Pu2C3 (I-43d): calculated and measured properties

### Density
| source | value | notes |
|---|---|---|
| expt. | 12.7 g/cm³ | body-centred cubic |
| DFT (r2SCAN) | 12.2 g/cm³ | calculated |

### Volume
| source | value | notes |
|---|---|---|
| expt. | 13.43 Å³/atom | diffraction |
| DFT (r2SCAN) | 14.24 Å³/atom | calculated |

### Cohesive energy
| source | value | notes |
|---|---|---|
| expt. | 6.15 eV per atom | cubic, atomization energy from thermochemical data at 298 K |
| DFT (r2SCAN) | 6.15 eV/atom | calculated |

### Band gap
| source | value | notes |
|---|---|---|
| expt. | 0 eV | a metal, no gap |
| DFT (r2SCAN) | 0.00 eV | calculated |

### Formation energy
| source | value | notes |
|---|---|---|
| expt. | -149.4 kJ/mol, or -0.30968 eV/atom | formation enthalpy, 298 K |
| DFT (r2SCAN) | -0.281 eV/atom | calculated |